Formula  Symmetry  System  Theory  Remark  Result  experiment
Mg<sub>2</sub>Sc<sub>2</sub>MnS<sub>6</sub>(110) slab  #12  10.4 Å thick film  GGA-PBEsol  -  maximum local spin moment 4.155 Bohr magnetons  -
MgFeF<sub>4</sub>  #15  -  PBEsol+SOC  -  maximum local spin moment 3.653 Bohr magnetons; maximum on-site orbital magnetic moment (absolute value) 0.109 Bohr magnetons  -
K2BaMnV2O8  P-3m1  -  r2SCAN+rVV10  -  maximum local spin moment 4.290 Bohr magnetons  -
TiMn<sub>2</sub>S<sub>6</sub>  -  sheet  DFT-LDA  doubtful: the moment doesn't fit the electron count, so bands are partly filled on this k-mesh  maximum local spin moment 3.151 Bohr magnetons  -
MnRh<sub>2</sub>S<sub>4</sub>  #141  -  DFT-LDA  -  maximum local spin moment 4.071 Bohr magnetons  -
UCuGe(11-20) slab  #187  4.1 Å thick film  LDA+SOC  doubtful: differences from other cells or methods may come from unequal k-meshes, smearings or other settings  maximum local spin moment 1.526 Bohr magnetons; maximum on-site orbital magnetic moment (absolute value) 2.141 Bohr magnetons  -
Sc<sub>2</sub>Mn<sub>2</sub>O<sub>7</sub>  #227  -  GGA-PBEsol  -  maximum local spin moment 2.552 Bohr magnetons  -
Ba₂LaRuO₆  R3̄  -  r²SCAN  not the ground state  maximum local spin moment 1.819 Bohr magnetons  Ba2LaRuO6 (P-1): ordered moment = 1.96 μB (powder, for Ru, neutron diffraction)